DFT results

crystal & symmetry & functional & cell volume per atom [Å^3/atom] & experiment \\
\hline
Ti$_{2}$PtCu & No. 123 & r2SCAN & 15 & - \\
MgAu$_{3}$Al$_{2}$ & No. 123 & r2SCAN & 17 & - \\
Zr$_{4}$ZnC$_{2}$ & No. 63 & r2SCAN & 16 & - \\
Ti2Ni9Pd & P4/mmm & r2SCAN & 12 & - \\
Ag$_{5}$GaCl$_{8}$ & No. 82 & r2SCAN+rVV10 & 27 & - \\
Ca$_{2}$Zn$_{5}$In & No. 63 & r2SCAN & 21 & - \\
YSc$_{3}$Sb$_{4}$ & No. 65 & r2SCAN+rVV10 & 26 & - \\
Sc$_{3}$Zr$_{2}$Al$_{3}$ & No. 71 & r2SCAN & 20 & - \\
NiPd4Cu4 & I4/mmm & r2SCAN & 13 & - \\
YAg$_{8}$Al$_{4}$ & No. 139 & r2SCAN & 18 & - \\
HoTaO$_{4}$ (holmium orthotantalate) & No. 15 & r2SCAN & 12 & - \\
NaLa2RhO6 & P21/c & r2SCAN & 13 & - \\
CrFe$_{2}$Pt$_{8}$ & No. 12 & r2SCAN & 15 & - \\
Ca5Ag2 & C2/c & r2SCAN & 33 & - \\
Rb$_{3}$PuF$_{6}$ & No. 14 & r2SCAN & 22 & - \\
Ag$_{2}$AsPS$_{4}$ & No. 1 & r2SCAN+rVV10 & 23 & - \\
CrF6K2Rb & P21/c, No. 14 & r2SCAN+U & 17 & - \\
Sc7Pt2S2 & Imm2 & r2SCAN & 20 & - \\
GdVO$_{4}$ (gadolinium orthovanadate) & No. 125 & r2SCAN & 12 & GdVO4 (I41/amd): volume = 13.86 Å³/atom (293 K, diffraction) \\
Cr$_{2}$Te$_{2}$ICl & No. 25 & r2SCAN+rVV10 & 27 & - \\
BaCuInF7 & C2/c & r2SCAN+U & 14 & - \\
Pr$_{2}$Ru$_{2}$O$_{7}$ (praseodymium ruthenate) & No. 227 & r2SCAN & 13 & - \\
YAg$_{3}$Ni$_{4}$O$_{12}$ & No. 204 & r2SCAN+U & 10 & - \\
ZnCoF5 & P21/c & r2SCAN+U & 12 & - \\
YCoRh2Ga4 & R-3m & r2SCAN & 16 & - \\
RbPaSe$_{2}$Cl & No. 11 & r2SCAN+rVV10 & 34 & - \\
AlAsNi4Pd & P4/mmm, No. 123 & r2SCAN & 13 & - \\
Ba$_{3}$Pd$_{4}$As$_{4}$ & No. 12 & r2SCAN & 24 & - \\
RbNbO(P$_{2}$O$_{7}$) & No. 14 & r2SCAN & 16 & - \\
PtAu$_{3}$Ga$_{2}$ & No. 36 & r2SCAN & 17 & - \\
Co$_{4}$Sb$_{3}$As & No. 25 & r2SCAN & 16 & - \\
YSn$_{3}$S$_{6}$ & No. 11 & r2SCAN & 24 & - \\